First-principles data

formula & symmetry & functional & remark & result & experiment \\
\hline
As$_2$Ga$_3$In$_4$P$_5$ & No. 160 & PET-OMAD-S (machine-learned potential) & - & G$_{VRH}$ 33.60 GPa; E$_{VRH}$ 86.02 GPa; elastic tensor component C$_{11}$ 115.5 GPa; elastic tensor component C$_{12}$ 41.80 GPa; elastic tensor component C$_{13}$ 35.89 GPa; elastic tensor component C$_{33}$ 128.4 GPa & - \\
ordered TiSi$_{0.75}$Ge$_{0.25}$ & No. 10 & PET-MAD-S 1.6 (machine-learned potential) & - & G$_{VRH}$ 39.86 GPa; E$_{VRH}$ 108.4 GPa; Hill-averaged Poisson ratio 0.360; v$_L$ (polycrystal) 6.118 km s⁻¹; transverse elastic wave velocity in the polycrystal 2.861 km s⁻¹; Debye temperature from elastic wave velocities 390.2 K & - \\
IrThZn & No. 189 & MACE-MPA-0 (machine-learned potential) & - & G$_{VRH}$ 39.02 GPa; E$_{VRH}$ 105.5 GPa; elastic tensor component C$_{11}$ 162.5 GPa; elastic tensor component C$_{12}$ 80.22 GPa; elastic tensor component C$_{13}$ 103.5 GPa; elastic tensor component C$_{33}$ 168.2 GPa & - \\
Ga$_4$NPSb$_2$ & No. 82 & PET-OMat-S (machine-learned potential) & - & G$_{VRH}$ 45.87 GPa; E$_{VRH}$ 112.8 GPa; elastic tensor component C$_{11}$ 118.3 GPa; elastic tensor component C$_{12}$ 43.36 GPa; elastic tensor component C$_{13}$ 49.96 GPa; elastic tensor component C$_{33}$ 104.2 GPa & - \\
Hg$_2$Se$_3$Te$_3$Zn$_4$ & No. 156 & r2SCAN & doubtful & G$_{VRH}$ 18.30 GPa; E$_{VRH}$ 49.02 GPa; elastic tensor component C$_{11}$ 71.89 GPa; elastic tensor component C$_{12}$ 41.86 GPa; elastic tensor component C$_{13}$ 32.45 GPa; elastic tensor component C$_{33}$ 102.2 GPa & - \\
N$_3$RuTiZr & No. 156 & PET-OMat-S (machine-learned potential) & - & G$_{VRH}$ 108.3 GPa; E$_{VRH}$ 284.1 GPa; elastic tensor component C$_{11}$ 455.0 GPa; elastic tensor component C$_{12}$ 168.2 GPa; elastic tensor component C$_{13}$ 204.3 GPa; elastic tensor component C$_{33}$ 263.8 GPa & - \\
rutile titanium dioxide & - & rigid-ion Morse (force field) & - & G$_{VRH}$ 131.7 GPa; E$_{VRH}$ 331.0 GPa; elastic tensor component C$_{11}$ 348.0 GPa; elastic tensor component C$_{12}$ 160.3 GPa; elastic tensor component C$_{13}$ 144.8 GPa; elastic tensor component C$_{33}$ 456.7 GPa & shear modulus = 112.4 GPa (rutile, ultrasonic), Young's modulus = 290 GPa (rutile), C11 = 273 GPa (rutile, single crystal, 293 K), C12 = 177 GPa, C13 = 149 GPa (rutile, single crystal, 293 K), C33 = 469.9 GPa (rutile, single crystal) \\
AsCaCdCl & No. 187 & PBEsol & doubtful & G$_{VRH}$ 13.18 GPa; E$_{VRH}$ 35.80 GPa; elastic tensor component C$_{11}$ 69.04 GPa; elastic tensor component C$_{12}$ 53.09 GPa; elastic tensor component C$_{13}$ 10.42 GPa; elastic tensor component C$_{33}$ 94.34 GPa & - \\
CoCu$_4$ & No. 2 & PET-OMat-S (machine-learned potential) & - & G$_{VRH}$ 56.70 GPa; E$_{VRH}$ 151.1 GPa; Hill-averaged Poisson ratio 0.332; v$_L$ (polycrystal) 5.019 km s⁻¹; transverse elastic wave velocity in the polycrystal 2.517 km s⁻¹; Debye temperature from elastic wave velocities 371.1 K & - \\
ZrTiNi2 & Pm & PET-OMat-S (machine-learned potential) & doubtful & G$_{VRH}$ 32.67 GPa; E$_{VRH}$ 90.85 GPa; Hill-averaged Poisson ratio 0.391; v$_L$ (polycrystal) 5.115 km s⁻¹; transverse elastic wave velocity in the polycrystal 2.168 km s⁻¹; Debye temperature from elastic wave velocities 293.8 K & - \\
cubic strontium zirconate & No. 221 & RPBE & - & G$_{VRH}$ 87.69 GPa; E$_{VRH}$ 218.3 GPa; elastic tensor component C$_{11}$ 286.3 GPa; elastic tensor component C$_{12}$ 70.61 GPa; elastic tensor component C$_{44}$ 76.34 GPa & SrZrO3 (perovskite, Pnma): Young's modulus = 170 GPa \\
ordered In$_{1.5}$Al$_{0.5}$O$_3$ & No. 146 & MACE-MPA-0 (machine-learned potential) & - & G$_{VRH}$ 75.54 GPa; E$_{VRH}$ 196.6 GPa; elastic tensor component C$_{11}$ 295.7 GPa; elastic tensor component C$_{12}$ 138.7 GPa; elastic tensor component C$_{13}$ 100.5 GPa; elastic tensor component C$_{33}$ 234.3 GPa & - \\